Task: estimate the r2SCAN result for Ca3WO6 (space group P21/c) (+2.4% biaxial strain in the (100) plane, other dimensions held).
Answer: strain energy per atom 13.66 meV atom⁻¹ and average of the two in-plane principal stresses (tension taken as positive) 6.689 GPa

As measured, unstrained CoSi (P213) has a highest zone-centre phonon of 420 cm⁻¹ (single crystal, infrared reflectivity).
Q: What does HSE06 give for cobalt monosilicide (space group Pnma) (uniaxial [010] strain of +1%, laterally clamped) (remark: without LO-TO splitting)?
A: The maximum zone-center phonon frequency (no LO-TO splitting) is 457 cm⁻¹.

Task: estimate the optB88-vdW result for SrPbP (space group P4/nmm).
Answer: electronic DOS in a window of about ±0.2 eV centered on the Fermi energy 0.282 states/eV per atom

Q: What does PBEsol give for Ba2Sr2AsSbCl2 (space group P2/m)?
A: The Debye temperature from elastic constants is 191.3 K.

When Tl3AsSe3 (R3m) is measured, the volume is 28.50 Å³/atom (diffraction).
Q: What does r2SCAN give for thallium arsenic selenide (space group R3m)?
A: The cell volume per atom is 30.1 Å^3/atom.

Q: What does WC give for Li2Mg2SbBi (space group P4mm)?
A: The computed direct band gap is 0.682 eV.

Q: What does PBEsol give for YTl2BiSe4 (space group P2/m)?
A: The cell volume per atom is 28.4 Å^3/atom.

Task: estimate the r2SCAN result for Hf3C2P (space group P-3m1) (remark: without LO-TO splitting).
Answer: maximum zone-center phonon frequency (no LO-TO splitting) 618 cm⁻¹

Q: What does r2SCAN+D3(BJ) give for lanthanum lutetium oxide (space group P-6m2)?
A: The softest optical mode frequency at q = 0 (negative if unstable) is 82.99 cm⁻¹, the mean clamped-ion dielectric constant is 3.446, the long-wavelength refractive index n_∞ averaged over polarisation directions is 1.856 and the birefringence Δn (n_e − n_o) is 0.242.

Measurements on unstrained NiO (Fm-3m) find a volume of 9.12 Å³/atom (diffraction).
Q: What does HSE06 give for nickel oxide (space group R-3m) (uniaxial strain ∥ [11-20]: -2.25%)?
A: The cell volume per atom is 9.0 Å^3/atom.

Q: What does r2SCAN+SOC give for SrTiSb (space group I4/mmm) (ε_biax = +0.5% in the (110) plane)?
A: The cell volume per atom is 27.9 Å^3/atom.

Q: What does PBEsol give for GaAlSb2 (space group R3m)?
A: The B_0 is 53 GPa.